First-principles data

Al4GaP4As (space group R3m) was studied in SevenNet-0 (machine-learned potential) (remark: without LO-TO splitting), where its maximum zone-center phonon frequency (no LO-TO splitting) equals 406 cm^-1. Within revTPSS, lanthanum niobate (space group P-4m2) is found to have a mean atomic volume of 13 Å³/atom. Measurements on LaNbO4 (C2/c) find a volume of 13.85 Å³/atom (diffraction). Pd2GeSi (space group P21/m) was studied in PBEsol, where its mean atomic volume equals 15 Å³/atom. SnZrTe4 (space group P2/m) was studied in rev-vdW-DF2, where its formation energy from the elements equals -0.5 eV/atom. Within r2SCAN+rVV10, SnCdO2 (space group P4mm) is found to have a CBM effective mass of 0.34 m0. Within LDA, SnTi3O4 (space group Imm2) is found to have a computed band gap of 0.0 eV. Within HSE06, MoWSe2Te2 (space group P-6m2) (-1.5% equibiaxial strain in (0001)) is found to have a computed lowest direct band-gap energy E_dir of 1.099 eV. Within SevenNet-l3i5 (machine-learned potential), CSi9 (space group I-4m2) is found to have a formation energy from the elements of 0.2 eV/atom. NiAs2O6 (space group P-31m) (-1% equibiaxial strain in (0001)) was studied in PBE, where its mean atomic volume equals 10 Å³/atom. Ge2N2O (space group Cmc2_1) (-1.2% equibiaxial strain in (100)) was studied in PBE, where its computed band gap equals 2.5 eV. Within HSE06@PBE, GeSi3O8 (space group Cmmm) is found to have a computed band gap of 5.6 eV. Within SevenNet-0 (machine-learned potential), RuZrPbSrO6 (space group Pmmm) is found to have a formation energy from the elements of -2.1 eV/atom. Within PBE, NbZr2HfO8 (space group Pmm2) is found to have a formation energy from the elements of -3.1 eV/atom. TlNiPd (space group Pnma) was studied in PBE, where its formation energy from the elements equals 0.1 eV/atom. Within LDA, ZnCdS2 (space group Ima2) is found to have a formation energy from the elements of -0.8 eV/atom. CSi7 (space group Amm2) (-1% strain applied along the [010] axis) was studied in PBEsol, where its density of states within about 0.2 eV of the Fermi energy equals 0.107 states/eV per atom, its strain energy equals 0.958 meV/atom and its stress along the uniaxial loading direction (positive for tension) equals -1.780 GPa. β-BiI (space group C2/m) was studied in rev-vdW-DF2, where its orientationally averaged effective hole mass (harmonic average) equals 0.642 m0. Ge3Si3N8 (space group Pm) (-1% strain applied along the [001] axis) was studied in PBE, where its orientationally averaged effective hole mass (harmonic average) equals 1.281 m0, its strain energy equals 0.926 meV/atom and its stress along the uniaxial loading direction (positive for tension) equals -2.425 GPa. Within MACE-MPA-0 (machine-learned potential), VTaSi2 (space group R-3m) is found to have a K0 of 122 GPa. W4S3Se5 (space group Pm) (sheared by +1.2% between the [010] and [001] axes) was studied in GW (G0W0@PBE), where its computed band gap equals 1.1 eV. Pb2SnSr (space group P4/mmm) was studied in PBE+D3(BJ) (remark: doubtful), where its density of states within about 0.2 eV of the Fermi energy equals 0.371 states/eV per atom and its average band velocity magnitude at EF equals 4.942 10⁵ m/s. KAgCl2 (space group P-3m1) was studied in r2SCAN, where its orientationally averaged effective hole mass (harmonic average) equals 1.621 m0. PtZrS4 (space group P2/m) was studied in PBE+rVV10L, where its computed band gap equals 0.6 eV. VTi3Si2Ge2 (space group Pmmm) (+1.6% equibiaxial strain in (001)) was studied in r2SCAN, where its a equals 3.637 Å, its unit cell dimension b equals 4.509 Å, its cell parameter along the c axis equals 7.348 Å, its D_calc equals 5.458 g/cm^3, its mean nearest-neighbor separation equals 2.574 Å and its shortest V–neighbor distance in the first coordination shell equals 2.553 Å. Within HSE06@PBE, lead zirconate (space group Amm2) (-1.5% equibiaxial strain in (100)) is found to have a computed lowest direct band-gap energy E_dir of 3.848 eV. PbSb2O6-type strontium metaantimonate (space group P-31m) (biaxially strained by -3.6% in the (0001) plane, cell otherwise fixed) was studied in PBE, where its εs equals 9. Within PET-OMAD-S+D3(BJ) (machine-learned potential), Al3P2As (space group Imm2) is found to have a mean atomic volume of 21 Å³/atom. Within BLYP, SrSnBi2 (space group I4/mmm) (-0.8% uniaxial strain along [110]) (remark: doubtful: it relaxed to a cell whose proportions differ from the given one's by over 8%) is found to have a density of states within about 0.2 eV of the Fermi energy of 0.429 states/eV per atom, a strain energy of 0.187 meV/atom and a stress along the uniaxial loading direction (positive for tension) of -0.215 GPa. lithium zirconium nitride (space group P-3m1) was studied in MS2 (remark: without LO-TO splitting), where its maximum zone-center phonon frequency (no LO-TO splitting) equals 636 cm^-1. Within PBEsol, full-Heusler Pd2LiSi is found to have a mean atomic volume of 13 Å³/atom. VCuS2 (space group P-3m1) was studied in PBE (remark: not the ground state), where its formation energy from the elements equals -0.6 eV/atom. Within PBE, a 2D sheet of Ge3SnO4 (remark: doubtful) is found to have a conduction band minimum below the vacuum level of 2.6 eV.